compound, space group, system, experiment, method, remark, result
half-Heusler CoMnSb, F-43m, -, -, CHGNet 0.3.0 (machine-learned potential), -, incompressibility 104 GPa
ordered W₀.₅Mo₀.₅O₃, "P4/mmm, tetragonal", at 10 GPa, -, PET-OMat-S (machine-learned potential), -, average volume per atom 14 Å³ per atom
CuPt-ordered GaAlAs2, R3m, -0.75% uniaxial strain along [0001], -, SevenNet-l3i5 (machine-learned potential), -, strain energy per atom 0.390 meV per atom; uniaxial stress σ (positive in tension) -0.705 GPa
GeSi2N4, P21/m, +0.5% biaxial strain in the (100) plane, -, DFT (PBE), -, strain energy per atom 0.693 meV per atom; mean biaxial stress (tension positive) 2.108 GPa
ordered In₀.₂₅Al₀.₇₅P₀.₅As₀.₅, "Fmm2, orthorhombic", -, -, PBEsol+D3(BJ), doubtful: it includes the strain energy of another functional's geometry, ΔEf -0.4 eV per atom
PbSi, "P6₃/mmc, hexagonal", -, -, LDA (VWN), doubtful: it includes the strain energy of another functional's geometry, E − E(I4̄m2) 26.62 meV per atom
Sr3ReH7, P63/mmc, +1.5% uniaxial strain along [0001], -, DFT (PBEsol), -, average volume per atom 15 Å³ per atom
AsSiTa, "P4/nmm, tetragonal", -, -, MACE-MPA-0 (machine-learned potential), -, ΔEf -0.5 eV per atom
Pt3PdSi2, Amm2, -1% biaxial strain in the (010) plane, -, MACE-MPA-0 (machine-learned potential), -, strain energy per atom 1.469 meV per atom; mean biaxial stress (tension positive) -1.596 GPa
vacancy-ordered double perovskite cesium hexachlorotellurate, -, -, "optical gap 3.15 eV (powder, 300 K, UV-vis absorption)", hybrid DFT (HSE06), -, computed energy gap 3.6 eV
LaSbSnTe₄, -, two-dimensional crystal, -, DFT (PBE), doubtful, VBM depth below vacuum 6.1 eV
CoAgGe₂ (cobalt silver germanide), "Pmn2₁, orthorhombic", -, -, DFT (PBEsol), -, N(E) within ~0.2 eV of EF 0.401 states/eV per atom
CSiTaTi, "R3m, rhombohedral", -, -, revPBE, doubtful: it includes the strain energy of another functional's geometry, ΔEf -0.6 eV per atom
anti-Ruddlesden-Popper Ca₄OSb₂, -, -, volume 25.53 Å³/atom (diffraction), DFT (PBEsol), -, average volume per atom 25 Å³ per atom
LiGaW₂O₈ (lithium gallium tungsten oxide), "P2/c, monoclinic", +3% [001]/[010] shear strain, -, DFT (PBEsol), -, strain energy per atom 2.385 meV per atom; shear component of the stress tensor 2.359 GPa
ordered In₀.₅Ga₀.₅P₀.₅As₀.₅, "P3m1, trigonal", uniaxial [0001] strain of -2%, -, HSE06@PBE, -, computed direct band gap 0.870 eV